Computed values

When Cs$_{2}$SiF$_{6}$ (Fm$\bar{3}$m, No. 225) is calculated with r2SCAN+rVV10, the volume is 18.7 Å^3/atom. As measured, Cs2SiF6 (Fm-3m) has a volume of 19.52 Å³/atom (diffraction).